Lattice constant c, by material and method

rutile GeO2 (P42/mnm). Experiment gives 2.86 Å (diffraction), 2.852 Å (argutite (tetragonal)), 2.862 Å (diffraction) and 2.87 Å (C4 (rutile) type). Calculations give 2.862 Å with HSE06, 2.906 Å with PBE, 2.875 Å with SCAN, 2.877 Å with r²SCAN, 2.872 Å with LDA, 2.859 Å with r2SCANh, 2.863 Å with PBE0 and 2.887 Å with PBEsol.

trirutile WV2O6. In the lab it is 8.912 Å (trirutile, X-ray powder diffraction) and 8.899 Å (295 K, powder X-ray diffraction). Calculations give 8.865 Å with r²SCAN, 9.214 Å with PBE+U and 8.581 Å with PBEsol.

hexagonal Co2Ge (P63/mmc). Measurements give 5.004 Å (X-ray diffraction) and 5.045 Å (NiAs type). Calculations give 5.006 Å with PBE, 4.931 Å with PBEsol and 4.942 Å with r²SCAN.

YPd5Al2 (I4/mmm). Experiment gives 14.822 Å (tetragonal ZrNi2Al5-type, powder, X-ray diffraction). Calculations give 14.88 Å with r²SCAN and 14.77 Å with PBEsol.